First-principles data

Compound	Space group	Case	Theory	Remark	Result	experimental value
cubic Au	Fm-3m, No. 225	-	AM05	-	elastic constant C44 38.69 GPa; Poisson's ratio (Hill average) 0.429; longitudinal speed of sound in a polycrystal 3.286 km/s; transverse speed of sound in a polycrystal 1.159 km/s; elastic Debye temperature 152.8 K	C44 = 42 GPa (cubic, single crystal, 296.5 K), Poisson's ratio = 0.42 (hard drawn), longitudinal speed of sound = 3200 m/s (298 K, approximate typical value), transverse speed of sound = 1.2 km/s (approximate), Debye temperature = 165 K (compiled low-temperature limit)
Fe2Co3Ni3	P4mm	-	EAM (force field)	-	elastic constant C44 107.6 GPa; Poisson's ratio (Hill average) 0.333; longitudinal speed of sound in a polycrystal 5.283 km/s; transverse speed of sound in a polycrystal 2.647 km/s; elastic Debye temperature 395.3 K	-
tetragonal Cu3Ca2O4Cl2	I4/mmm, No. 139	-	SevenNet-0 (machine-learned potential)	-	elastic constant C44 12.58 GPa	-
NiAl5	R-3c	-	EAM (force field)	-	elastic constant C44 40.80 GPa	-
hexagonal Nb5As6	P63/mcm, No. 193	-	PET-OMat-S (machine-learned potential)	-	elastic constant C44 58.91 GPa; Poisson's ratio (Hill average) 0.287; longitudinal speed of sound in a polycrystal 4.436 km/s; transverse speed of sound in a polycrystal 2.425 km/s; elastic Debye temperature 301.5 K	-
AlInGa2O6	R3	-	MACE-MPA-0 (machine-learned potential)	-	elastic constant C44 73.66 GPa; Poisson's ratio (Hill average) 0.300; longitudinal speed of sound in a polycrystal 7.002 km/s; transverse speed of sound in a polycrystal 3.745 km/s; elastic Debye temperature 571.5 K	-
tetragonal NiS	P42/mmc, No. 131	on the lattice of PtS	PET-OMat-S (machine-learned potential)	-	elastic constant C44 28.99 GPa; Poisson's ratio (Hill average) 0.213; longitudinal speed of sound in a polycrystal 4.554 km/s; transverse speed of sound in a polycrystal 2.749 km/s; elastic Debye temperature 339.0 K	unstrained NiS (phase not stated): Debye temperature = 287 K (calorimetric, from heat capacity near 40 K, apparently counted per formula unit rather than per atom)
rhombohedral Ga4P2AsSb	R3m, No. 160	-	GFN1-xTB (tight binding)	doubtful: the cell is unstable against strain in DFT	elastic constant C44 23.91 GPa; Poisson's ratio (Hill average) 0.329; Vickers hardness (empirical estimate) 3.610 GPa; longitudinal speed of sound in a polycrystal 4.524 km/s; transverse speed of sound in a polycrystal 2.285 km/s; elastic Debye temperature 263.1 K	-
tetragonal GeSc2Te4	I-4m2, No. 119	-	DFT-PBEsol	-	elastic constant C44 23.54 GPa	-
tetragonal ZrSiC2	P-4m2, No. 115	-	SevenNet-0 (machine-learned potential)	doubtful: it relaxed to a cell whose proportions differ from the given one's by over 8%	elastic constant C44 54.69 GPa	-
K6MgTe4	P63mc	-	PET-MAD-S 1.6 (machine-learned potential)	-	elastic constant C44 8.40 GPa; Poisson's ratio (Hill average) 0.310; longitudinal speed of sound in a polycrystal 2.938 km/s; transverse speed of sound in a polycrystal 1.542 km/s; elastic Debye temperature 149.9 K	-
W	Im-3m	-	DFT-PBE	-	elastic constant C44 144.4 GPa; Poisson's ratio (Hill average) 0.290; longitudinal speed of sound in a polycrystal 5.153 km/s; transverse speed of sound in a polycrystal 2.802 km/s; elastic Debye temperature 368.4 K	C44 = 151.4 GPa (bcc, single crystal, 298 K), Poisson's ratio = 0.28 (bcc), longitudinal speed of sound = 5208 m/s (bcc, polycrystal), transverse speed of sound = 2887 m/s (293 K), Debye temperature = 400 K (compiled low-temperature limit)
CsCl-type CdSc	-	-	DFT-PBE	-	elastic constant C44 57.13 GPa; Poisson's ratio (Hill average) 0.296; longitudinal speed of sound in a polycrystal 4.315 km/s; transverse speed of sound in a polycrystal 2.322 km/s; elastic Debye temperature 274.3 K	-
trigonal In2Al3GaN6	P3m1, No. 156	-	PET-MAD-S 1.6 (machine-learned potential)	-	elastic constant C44 74.44 GPa; Poisson's ratio (Hill average) 0.285; Vickers hardness (empirical estimate) 13.59 GPa; longitudinal speed of sound in a polycrystal 7.545 km/s; transverse speed of sound in a polycrystal 4.138 km/s; elastic Debye temperature 596.3 K	-
rhombohedral Cu5S3Se2	R3m, No. 160	-	MACE-MPA-0 (machine-learned potential)	-	elastic constant C44 16.83 GPa	-
hexagonal WZrC2	P-6m2, No. 187	-	SevenNet-0 (machine-learned potential)	-	elastic constant C44 79.97 GPa; Poisson's ratio (Hill average) 0.337; longitudinal speed of sound in a polycrystal 6.075 km/s; transverse speed of sound in a polycrystal 3.016 km/s; elastic Debye temperature 441.4 K	-
hexagonal Zn6TiSrGe3	P-6, No. 174	-	PET-MAD-S 1.6 (machine-learned potential)	-	elastic constant C44 36.82 GPa	-
trigonal Ta3B2Si	P-3m1, No. 164	-	PET-OMAD-S (machine-learned potential)	-	elastic constant C44 82.52 GPa	-
TaCrAlC	P63mc	-	MACE-MPA-0 (machine-learned potential)	-	elastic constant C44 126.0 GPa; Poisson's ratio (Hill average) 0.250; longitudinal speed of sound in a polycrystal 6.336 km/s; transverse speed of sound in a polycrystal 3.658 km/s; elastic Debye temperature 514.7 K	-
Mg2Cu3O5	I-4m2	-	SevenNet-0 (machine-learned potential)	-	elastic constant C44 30.48 GPa; Poisson's ratio (Hill average) 0.413; longitudinal speed of sound in a polycrystal 5.413 km/s; transverse speed of sound in a polycrystal 2.087 km/s; elastic Debye temperature 309.2 K	-
tetragonal WSeO6	P4mm, No. 99	-	PET-OMAD-S (machine-learned potential)	-	elastic constant C44 41.05 GPa; Poisson's ratio (Hill average) 0.228; longitudinal speed of sound in a polycrystal 5.789 km/s; transverse speed of sound in a polycrystal 3.437 km/s; elastic Debye temperature 481.7 K	-
trigonal SnTiSe4	P3m1, No. 156	-	DFT (LDA)	-	elastic constant C44 6.42 GPa; Poisson's ratio (Hill average) 0.280	-
wurtzite HgTe	-	started as Cmc21	DFT-PBEsol	-	elastic constant C44 11.34 GPa; energy relative to the wurtzite structure 0.00 meV/atom; Poisson's ratio (Hill average) 0.352; longitudinal speed of sound in a polycrystal 2.753 km/s; transverse speed of sound in a polycrystal 1.315 km/s; elastic Debye temperature 135.1 K	HgTe (F-43m): Poisson's ratio = 0.344 (isotropic average of measured elastic constants), longitudinal speed of sound = 2.76 km/s (298 K); HgTe (sphalerite, F-43m): Debye temperature = 141 K
trigonal SnGe7Si4	P3m1, No. 156	-	PET-MAD-S 1.6 (machine-learned potential)	-	elastic constant C44 34.71 GPa	-
rocksalt ScSb	-	-	DFT-PBE	-	elastic constant C44 23.78 GPa; Poisson's ratio (Hill average) 0.271; longitudinal speed of sound in a polycrystal 4.582 km/s; transverse speed of sound in a polycrystal 2.570 km/s; elastic Debye temperature 289.1 K	-
fcc Cu	-	-	DFT-PBE	-	elastic constant C44 77.91 GPa; Poisson's ratio (Hill average) 0.338; longitudinal speed of sound in a polycrystal 4.830 km/s; transverse speed of sound in a polycrystal 2.390 km/s; elastic Debye temperature 348.6 K	C44 = 75.3 GPa (cubic, single crystal, 298 K, adiabatic), Poisson's ratio = 0.34 (fcc, 293 K), longitudinal speed of sound = 5.01 km/s (298 K), transverse speed of sound = 2325 m/s (293 K), Debye temperature = 342 K (value at absolute zero)
trigonal Al2InP2As	P3m1, No. 156	-	GFN1-xTB (tight binding)	-	elastic constant C44 20.66 GPa; Poisson's ratio (Hill average) 0.332; Vickers hardness (empirical estimate) 3.764 GPa; longitudinal speed of sound in a polycrystal 5.196 km/s; transverse speed of sound in a polycrystal 2.607 km/s; elastic Debye temperature 305.8 K	-
trigonal NbTaN	P3m1, No. 156	-	PET-OMAD-S (machine-learned potential)	-	elastic constant C44 73.55 GPa; Poisson's ratio (Hill average) 0.342; longitudinal speed of sound in a polycrystal 5.490 km/s; transverse speed of sound in a polycrystal 2.691 km/s; elastic Debye temperature 380.4 K	-
tetragonal TiVC2	P4/mmm, No. 123	-	PET-MAD-S 1.6 (machine-learned potential)	-	elastic constant C44 140.8 GPa; Poisson's ratio (Hill average) 0.198; longitudinal speed of sound in a polycrystal 9.169 km/s; transverse speed of sound in a polycrystal 5.627 km/s; elastic Debye temperature 870.3 K	-
γ′-Co3Ti	-	-	DFT-PBEsol	-	elastic constant C44 136.1 GPa	-
CdCo3O4	P3m1	-	PET-OMat-S (machine-learned potential)	-	elastic constant C44 20.05 GPa; Poisson's ratio (Hill average) 0.404; longitudinal speed of sound in a polycrystal 5.138 km/s; transverse speed of sound in a polycrystal 2.064 km/s; elastic Debye temperature 292.8 K	-
tetragonal CuAgIn2Cl8	P-4, No. 81	-	SevenNet-l3i5 (machine-learned potential)	doubtful: it relaxed to a cell whose proportions differ from the given one's by over 8%	elastic constant C44 2.69 GPa	-